ZrSn2S2Se4 (space group P-3m1) was studied in optB88-vdW, where its V/N equals 26 Å³ per atom. Within PET-OMAD-S (machine-learned potential), pyrite-type NiS2 (space group Pa-3) is found to have an aggregate compressional wave velocity V_P of 5.921 km s⁻¹, a polycrystalline shear wave velocity of 3.065 km s⁻¹ and a Debye characteristic temperature from elastic data of 423.7 K. CaLaSbTe (space group R3m) was studied in r2SCAN meta-GGA, where its density equals 5.175 g/cm³, its nearest-neighbor distance averaged over all atoms equals 3.217 Å, its lattice parameter along the a axis equals 4.613 Å, its lattice constant c equals 22.37 Å and its mean distance d_avg of the 6 nearest atoms from the Sb site equals 3.199 Å. In experiments on Mo (Im-3m), the product of resistivity and mean free path is 7.7 10⁻¹⁶ Ω m² (film, 295 K, by Fuchs' model, Fuchs-Sondheimer fit of resistivity against thickness). In experiments on unstrained Mo (Im-3m), the plasma energy is 7.2 eV (295 K, Drude fit). Mo (-0.5% uniaxial strain along [110]) was studied in r2SCAN meta-GGA, where its density of electronic states g(E) within roughly 0.2 eV on either side of the Fermi level equals 0.567 states/eV per atom, its Fermi-surface average of v_F equals 8.406 10⁵ m/s, its direction-averaged Drude plasma frequency equals 8.710 eV, its mean ρ_0 × λ over crystal directions equals 6.207 10⁻¹⁶ Ω m², its E_strained − E_unstrained equals 0.402 meV atom⁻¹ and its longitudinal stress in uniaxial tension (+) or compression (−) equals -1.661 GPa. When unstrained V2AlC (MAX phase, P63/mmc) is measured, the band gap is 0 eV (a metal, no gap). Within HSE06 hybrid DFT, V2AlC MAX phase (+1.5% uniaxial strain along [1-100]) is found to have a computed energy gap of 0.0 eV. YNi2Zn3 (space group P6/mmm) was studied in BLYP, where its density of electronic states g(E) within roughly 0.2 eV on either side of the Fermi level equals 0.648 states/eV per atom. Within DFT-LDA, Rb2KTlBr4 (space group P2/m) is found to have a static ε_r of 7. Within DFT (PBEsol), InGa3NAs3 (space group Pm) (+1% biaxial strain in the (010) plane) (remark: without LO-TO splitting) is found to have an ω_max(Γ) of 524 cm⁻¹. LaYPt2 (space group Amm2) (+1.6% biaxial strain in the (001) plane) was studied in r2SCAN meta-GGA, where its V/N equals 24 Å³ per atom. Within PBEsol+SOC, LaBiFeAlO6 (space group R3) (remark: not the ground state) is found to have a largest on-site spin moment of 3.956 μB and a magnitude of the largest atomic orbital magnetic moment of 0.019 μB. Within DFT-LDA, ordered Hf0.75Zr0.25Se2 (space group P2/m) (remark: doubtful: it includes the strain energy of another functional's geometry) is found to have a ΔH_f of -1.2 eV atom⁻¹. Within DFT (PBEsol), Li6BiSb (space group P4/mmm) is found to have a V/N of 18 Å³ per atom.